- Cu2SiSe3 (Cmc21), at 300 K: r²SCAN cutoff frequency for 50% of the phonon heat transport 30 1/cm, cutoff frequency for 90% of the phonon heat transport 60 1/cm
- layered perovskite KLaTiO<sub>4</sub>: r²SCAN calculated smallest direct gap 3.01 eV [experiment: band gap 4.09 eV (powder)]
- BaGa2GeS6 (P1): r²SCAN conduction-band Fröhlich electron–phonon coupling constant 3.61, electron-polaron binding energy E<sub>b</sub> 81 meV, ⟨ħω_LO⟩ 21 meV
- kesterite copper magnesium tin selenide: r²SCAN vib. free energy (50 K) 27 meV/atom, vib. free energy (100 K) 22 meV/atom, vib. free energy (200 K) -1 meV/atom, vib. free energy (298 K) -35 meV/atom, vib. free energy (600 K) -182 meV/atom, vib. free energy (1000 K) -437 meV/atom